Computed values

Compound, Symmetry, Case, Functional, Remark, Computed electronic band gap [eV], experiment
InY₂(101̄0) surface, No. 194, film thickness 4.6 Å, DFT (PBEsol), -, 0.00, -
ordered W₀.₅Mo₀.₅Se₀.₅Te₁.₅, No. 6, "freestanding sheet, 3-layer", PBE0@PBE, -, 1.80, -
Al₃Cu₂, -, "(0001) surface slab, thickness of about 10 Å, with substitution of the outermost Al by Ta", DFT (PBEsol), -, 0.00, -
BaAsBr(010) surface, No. 9, film thickness 9.8 Å, hybrid DFT (HSE06), "doubtful: the cells may differ in a second way, such as a distortion that only some of them made, so their differences needn't come from the stated change", 0.91, -
wurtzite CdTe, P63mc, -, PBE0@PBE, -, 2.09, "CdTe (P63mc): band gap = 1.47 eV (film, UV-Vis absorption)"
ordered Sn₀.₂₅Si₀.₂₅Ge₀.₅(112̄0) surface, No. 160, "hydrogen-terminated film, 4.1 Å thick", DFT (PBE), -, 1.86, -
boron carbide, No. 8, -, PBE0@PBE, -, 4.45, "B4C (rhombohedral, R-3m): band gap = 2.1 eV (298 K, listed as direct)"
In2GaAl3P6, P31m, -, HSE06@PBE, -, 2.25, -
ordered MgSn₀.₅Ge₀.₅O₃, No. 146, -, DFT (r2SCAN), -, 3.23, -
antiperovskite SnCa₃O, No. 221, -, hybrid DFT (HSE06), -, 0.33, -
MgCaF₄, No. 123, -, GW (G0W0 from PBE), -, 9.97, -
SnGe₂SSe₂(112̄0) surface, No. 156, film thickness 4.0 Å, r2SCAN+rVV10, -, 1.29, -
Bi₃SbSeTe₅, No. 8, "freestanding sheet, 1 layer thick", GLLB-SC, -, 1.60, -
stishovite (silica), -, "(100) facet, film thickness 18.9 Å", AM05, -, 4.46, "bulk SiO2 (P42/mnm): optical gap = 8.75 eV (single crystal, 290 K, optical absorption threshold)"
SrCu2B2O6, I4/mcm, -, hybrid DFT (HSE06), not the ground state, 3.27, -
Sc2TaNbN4O2, Amm2, -, HSEsol, -, 2.25, -
CoVSi(110) surface, No. 216, film thickness 11.4 Å, DFT-LDA, -, 0.00, -
SnHf₂SO₅, -, freestanding sheet, HSE06@PBE, -, 2.38, -
GaSc₂N₃, -, "(101̄0) surface slab, around 8 Å thick, {211} surface in the parent cubic setting, substitutional Bi on the outermost Sc sites", GLLB-SC, -, 1.14, -
ordered Cd₀.₆Hg₀.₄S₀.₈Se₀.₂(112̄0) surface, No. 160, film thickness 8.5 Å, PBEsol+D3, -, 1.35, -
Sn₄Ni₃Co₃Te₃S, No. 8, -, DFT (r2SCAN), doubtful: it relaxed to a cell whose proportions differ from the given one's by over 8%, 0.00, -
arsenic triselenide, No. 14, -, HSEsol, -, 1.52, band gap = 1.8 eV
ordered Sr₀.₅Ca₀.₅SnO₃, No. 225, -, DFT (PBE), doubtful, 1.15, -
TiMoC₂(112̄0) surface, No. 187, film thickness 7.1 Å, DFT (PBEsol), -, 0.00, -